At the PBEsol level, a 2D sheet of SnGeS2TeSe (remark: doubtful: it includes the strain energy of another functional's geometry) shows a formation enthalpy of -0.18 eV atom⁻¹.
At the PET-MAD-S 1.6 (machine-learned potential) level, Sc2Ga4YAlN8 in I-4m2, #119 shows a formation enthalpy of -1.09 eV atom⁻¹.
At the PBE level, CoB in Pnma, #62 (remark: doubtful: it includes the strain energy of another functional's geometry) shows a formation enthalpy of -0.40 eV atom⁻¹.
According to PBEsol, HgZnTe2 in R3m, #160 has a formation enthalpy of -0.25 eV atom⁻¹.
According to PET-OMat-S (machine-learned potential), a 2D sheet of SnPt2SSe5 in Cm, #8 (1 layer) (remark: doubtful: it includes the strain energy of another functional's geometry) has a formation enthalpy of -0.39 eV atom⁻¹.
At the PBEsol level, HfGeSiN4 in Cc, #9 (remark: doubtful) shows a formation enthalpy of -0.89 eV atom⁻¹.
According to PET-MAD-S 1.6 (machine-learned potential), Si8Ge3C in Pm, #6 has a formation enthalpy of 0.48 eV atom⁻¹.
At the LAK level, HfTaTiRuO8 in P-1, #2 (remark: doubtful: it includes the strain energy of another functional's geometry) shows a formation enthalpy of -2.99 eV atom⁻¹.
According to MS2, Y2ZnCu in Fm-3m, #225 has a formation enthalpy of -0.28 eV atom⁻¹.
According to PBEsol, HfTiO4 in P21 has a formation enthalpy of -3.39 eV atom⁻¹. In the lab, HfTiO4 (orthorhombic alpha-PbO2 type, disordered, Pbcn) shows a formation enthalpy of -3.513 eV/atom (powder, 298 K, oxide-melt solution calorimetry with tabulated oxide enthalpies).
At the MS2 level, NbWSSe3 in P3m1, #156 (remark: doubtful: it includes the strain energy of another functional's geometry) shows a formation enthalpy of -0.79 eV atom⁻¹.
According to PBE+D3(BJ), beta-Si3N4 in P63/m, #176 (remark: doubtful: it includes the strain energy of another functional's geometry) has a formation enthalpy of -1.12 eV atom⁻¹. Measurements on it find a formation enthalpy of -828 kJ/mol (powder, 298.15 K, fluorine combustion calorimetry).
At the PET-OMat-S+D3(BJ) (machine-learned potential) level, Al2TeSe in P-6m2 shows a formation enthalpy of -0.44 eV atom⁻¹.
According to PBEsol, Sr3ZrHfTiO9 in Amm2, #38 (remark: doubtful: it includes the strain energy of another functional's geometry) has a formation enthalpy of -3.31 eV atom⁻¹.
According to rev-vdW-DF2, HfNbS4 in P2/m, #10 has a formation enthalpy of -1.47 eV atom⁻¹.
According to SevenNet-l3i5 (machine-learned potential), Bi2SbAs3 in Cm, #8 has a formation enthalpy of 0.04 eV atom⁻¹.
According to RPBE, a sheet of PbSiCTe in R3m (1 layer) (remark: doubtful: it includes the strain energy of another functional's geometry) has a formation enthalpy of 0.52 eV atom⁻¹.
At the PET-OMat-S (machine-learned potential) level, Sn4S5TeSe2 in Cm, #8 shows a formation enthalpy of -0.33 eV atom⁻¹.
According to TPSS, Cu3S4 in Fd-3m, #227 (remark: doubtful: it includes the strain energy of another functional's geometry) has a formation enthalpy of 0.05 eV atom⁻¹.
According to PBEsol, AuCuSn2 in Pnnm, #58 has a formation enthalpy of -0.14 eV atom⁻¹.
At the PBE level, Nb3NiZn in I4mm, #107 shows a formation enthalpy of -0.08 eV atom⁻¹.
According to LDA, InGaSbBi in R3m has a formation enthalpy of 0.00 eV atom⁻¹.
At the PBE level, NaAg3C2O6 in P-3m1 shows a formation enthalpy of -0.94 eV atom⁻¹.
At the LDA level, B2 NiAl in Pm-3m shows a formation enthalpy of -0.72 eV atom⁻¹. Experimentally, it has a formation enthalpy of -118 kJ/mol (ordered).
At the LAK level, MgCdSn2O6 in Cm, #8 (remark: doubtful: it includes the strain energy of another functional's geometry) shows a formation enthalpy of -1.98 eV atom⁻¹.
According to PBEsol, NaLaCd4P4 in P2/m has a formation enthalpy of -0.49 eV atom⁻¹.
At the PBE level, SnSi3C2Ge2 in R3m, #160 shows a formation enthalpy of 0.42 eV atom⁻¹.
According to r2SCAN, InGa4As5 in R3m (remark: doubtful: it includes the strain energy of another functional's geometry) has a formation enthalpy of -0.42 eV atom⁻¹.
At the PBE+D3(BJ) level, In3GaP2Sb2 in Fmm2, #42 shows a formation enthalpy of -0.11 eV atom⁻¹.
At the LDA level, InAl2GaO6 in R3 (remark: doubtful: it includes the strain energy of another functional's geometry) shows a formation enthalpy of -2.67 eV atom⁻¹.
At the r2SCAN level, Fe2P-type Pt2Ge shows a formation enthalpy of -0.36 eV atom⁻¹.
According to PET-OMat-S (machine-learned potential), LaSbTe in P4/nmm, #129 has a formation enthalpy of -1.29 eV atom⁻¹.